Computed values

HSE06@PBE run on Bi2O2Se (space group I4/mmm), (101) surface, 3.7 Å film finished: valence band maximum below the vacuum level = 5.62 eV [observed: Bi2O2Se (I4/mmm): ionisation energy = 5.1 eV (n-type, valence band level)]
DFT-PBEsol run on GeBiSbTe₄, atomically thin sheet finished: valence band maximum below the vacuum level = 5.14 eV
DFT-PBEsol run on Hg3Zn2SeTe4 (space group R3m), (11-20) surface, 6.6 Å film finished: valence band maximum below the vacuum level = 5.12 eV
HSE06@PBE run on Sn₃S₂Se₄ (space group No. 146), atomically thin sheet, 1 layer (remark: doubtful) finished: valence band maximum below the vacuum level = 6.73 eV
HSE06@PBE run on carbon (space group No. 227), (111)-oriented surface, 10.3 Å film, hydrogen-capped finished: valence band maximum below the vacuum level = 4.12 eV
r2SCAN+D4 run on antimony selenide (space group No. 62), atomically thin sheet, 1 layer finished: valence band maximum below the vacuum level = 5.34 eV [observed: Sb2Se3 (orthorhombic, Pbnm setting, Pnma): ionisation energy = 5.13 eV ((100) face, XPS valence band edge and secondary electron cut-off)]
DFT-r2SCAN run on delafossite copper gallium oxide (space group No. 166), (112̄0)-oriented surface, 5.9 Å film finished: valence band maximum below the vacuum level = 4.82 eV
DFT-r2SCAN run on ordered PbTe₀.₅S₀.₅ (space group No. 123), (110)-oriented surface, 6.3 Å film finished: valence band maximum below the vacuum level = 4.46 eV
RPBE+D3 run on wurtzite gallium phosphide (space group No. 186), (112̄0)-oriented surface, 11.5 Å film finished: valence band maximum below the vacuum level = 5.35 eV [observed: GaP (F-43m): ionisation energy = 6.01 eV]
TPSS run on zinc-blende ZnSe (space group F-43m), (110) surface, 6.0 Å film finished: valence band maximum below the vacuum level = 5.70 eV [observed: ionisation energy = 6.82 eV ((110) face)]
PBE+D3 run on β-silicon nitride (space group No. 176), (0001)-oriented surface, 7.3 Å film finished: valence band maximum below the vacuum level = 5.77 eV
HSE03 run on Sb₂Se₂Te, neutral vacancy on the Se sublattice (V_Se) (3-fold site) in a sheet, under +1.5% of biaxial strain in its plane, 35-atom cell (remark: doubtful) finished: valence band maximum below the vacuum level = 4.48 eV
DFT (LDA) run on orthorhombic germanium selenide, atomically thin sheet, 3 layers finished: valence band maximum below the vacuum level = 4.45 eV [observed: GeSe (orthorhombic (GeS-type, Pnma)): ionisation energy = 5.47 eV (photoemission)]
PBEsol+D3(BJ)+SOC run on β-gallium selenide, atomically thin sheet, 3 layers finished: valence band maximum below the vacuum level = 5.31 eV [observed: GaSe (phase not stated): ionisation energy = 5.4 eV]
RPBE+D3 run on cubic potassium borohydride (space group No. 216), (110)-oriented surface, 7.1 Å film finished: valence band maximum below the vacuum level = 6.29 eV
DFT (LDA) run on tungsten disulfide (space group No. 194), atomically thin sheet, 1 layer finished: valence band maximum below the vacuum level = 5.95 eV [observed: WS2 (R3m): ionisation energy = 5.74 eV (film, 1 layer)]
DFT-r2SCAN run on GST124 (space group No. 160), atomically thin sheet, 1 layer (remark: doubtful) finished: valence band maximum below the vacuum level = 4.62 eV
HSE06@PBE run on indium monotelluride (space group No. 194), atomically thin sheet, 1 layer finished: valence band maximum below the vacuum level = 5.76 eV
vdW-DF2 run on 1T-SnSSe, atomically thin sheet, 5 layers (remark: doubtful) finished: valence band maximum below the vacuum level = 6.52 eV
DFT-PBEsol run on TaVO₅ (space group No. 11), (010)-oriented surface, 3.7 Å film finished: valence band maximum below the vacuum level = 6.89 eV
HSE06@PBE run on HfO2 (space group P42/nmc), (100) surface, 5.3 Å film finished: valence band maximum below the vacuum level = 5.80 eV
PBE0@PBE run on AgAsO₂ (space group No. 5), (001)-oriented surface, 18.9 Å film finished: valence band maximum below the vacuum level = 6.47 eV
HSE06@PBE run on orthorhombic tridymite (silica) (space group No. 20), (110)-oriented surface, 13.2 Å film finished: valence band maximum below the vacuum level = 7.86 eV [observed: SiO2 (amorphous): ionisation energy = 9.4 eV]
DFT-PBEsol run on BaCdPF (space group P4/nmm), (100) surface, 8.7 Å film finished: valence band maximum below the vacuum level = 3.65 eV